Relaxed structures from a DFT study of GaSb (F-43m) with C on 1.56% of the Sb sites (2.7×10²⁰ cm⁻³); periodic array of neutral dopants, at the undoped r2SCAN+rVV10 lattice

They can include metastable forms, forms that only their symmetry keeps from distorting, and reference structures, such as a clean host or a free molecule. Many lattices were held, and may come from another functional.

A doped cell (1 C, 64 Ga and 63 Sb atoms), relaxed in r2SCAN on the undoped crystal's lattice:
128
Lattice="0 12.2093 12.2093 12.2093 0 12.2093 12.2093 12.2093 0" pbc="T T T"
Sb 1.507 1.427 1.427
Sb 10.782 10.703 1.427
Sb 4.576 4.574 1.523
Sb 7.636 7.634 1.523
Ga 0.015 3.004 3.004
Ga 9.205 12.194 3.004
Ga 6.105 3.053 3.053
Ga 3.053 6.101 3.056
Ga 9.157 6.104 3.053
Ga 6.109 9.156 3.056
Sb 4.576 1.523 4.574
Sb 1.514 4.578 4.578
Sb 7.631 4.578 4.578
Sb 4.576 7.634 4.583
Sb 10.686 7.634 4.574
Sb 7.631 10.695 4.578
Sb 13.735 10.683 4.555
Sb 10.688 13.731 4.571
Ga 3.053 3.056 6.101
Ga 9.157 3.053 6.104
Ga 6.105 6.104 6.104
Ga 3.06 9.149 6.135
Ga 9.153 9.156 6.101
Ga 15.254 9.164 6.097
Ga 12.217 12.202 6.097
Ga 9.158 15.261 6.105
Ga 0.015 6.153 6.153
Ga 6.056 12.194 6.153
Sb 7.636 1.523 7.634
Sb 4.576 4.583 7.634
Sb 10.686 4.574 7.634
Sb 7.626 7.634 7.634
Sb 13.736 7.629 7.629
Sb 10.681 10.684 7.629
Sb 16.789 10.683 7.629
Sb 7.624 13.731 7.636
Sb 13.735 13.737 7.629
Sb 10.688 16.795 7.636
Sb 1.507 7.73 7.73
Sb 4.479 10.703 7.73
Ga 3.06 6.135 9.149
Ga 6.075 9.149 9.149
Ga 6.109 3.056 9.156
Ga 9.153 6.101 9.156
Ga 15.254 6.097 9.164
Ga 12.208 9.155 9.155
Ga 18.321 9.164 9.164
Ga 9.15 12.202 9.164
Ga 15.263 12.211 9.155
Ga 6.056 15.213 9.172
Ga 12.217 15.269 9.164
Ga 9.205 18.362 9.172
Ga 0.327 9.484 9.484
Ga 2.725 11.882 9.484
Sb 10.782 1.427 10.703
Sb 7.631 4.578 10.695
Sb 13.735 4.555 10.683
Sb 10.681 7.629 10.684
Sb 16.789 7.629 10.683
Sb 4.479 7.73 10.703
C 1.526 10.683 10.683
Sb 7.607 10.683 10.683
Sb 13.735 10.683 10.683
Sb 19.864 10.683 10.683
Sb 4.479 13.636 10.664
Sb 10.681 13.737 10.683
Sb 16.789 13.737 10.684
Sb 7.631 16.788 10.671
Sb 13.735 16.811 10.683
Sb 10.782 19.939 10.664
Ga 2.725 9.484 11.882
Ga 0.327 11.882 11.882
Ga 9.205 3.004 12.194
Ga 12.217 6.097 12.202
Ga 6.056 6.153 12.194
Ga 9.15 9.164 12.202
Ga 15.263 9.155 12.211
Ga 6.075 12.217 12.217
Ga 12.208 12.211 12.211
Ga 18.321 12.202 12.202
Ga 3.06 15.232 12.217
Ga 9.153 15.265 12.21
Ga 15.254 15.269 12.202
Ga 6.109 18.31 12.21
Ga 12.201 18.344 12.217
Ga 9.187 21.358 12.217
Sb 4.479 10.664 13.636
Sb 13.755 19.939 13.636
Sb 10.688 4.571 13.731
Sb 7.624 7.636 13.731
Sb 13.735 7.629 13.737
Sb 10.681 10.683 13.737
Sb 16.789 10.684 13.737
Sb 7.626 13.733 13.733
Sb 13.736 13.737 13.737
Sb 19.847 13.731 13.731
Sb 10.686 16.793 13.733
Sb 16.783 16.795 13.731
Ga 6.056 9.172 15.213
Ga 3.06 12.217 15.232
Ga 15.247 18.362 15.213
Ga 12.201 21.358 15.232
Ga 9.158 6.105 15.261
Ga 12.217 9.164 15.269
Ga 9.153 12.21 15.265
Ga 15.254 12.202 15.269
Ga 12.208 15.265 15.265
Ga 18.313 15.261 15.261
Sb 10.688 7.636 16.795
Sb 7.631 10.671 16.788
Sb 13.735 10.683 16.811
Sb 10.686 13.733 16.793
Sb 16.783 13.731 16.795
Sb 13.747 16.788 16.788
Sb 19.84 16.788 16.788
Sb 16.783 19.845 16.781
Ga 6.109 12.21 18.31
Ga 12.201 12.217 18.344
Ga 12.208 18.31 18.31
Ga 18.313 18.315 18.315
Ga 9.205 9.172 18.362
Ga 15.247 15.213 18.362
Sb 16.783 16.781 19.845
Sb 19.847 19.845 19.845
Sb 10.782 10.664 19.939
Sb 13.755 13.636 19.939
Ga 9.187 12.217 21.358
Ga 12.201 15.232 21.358
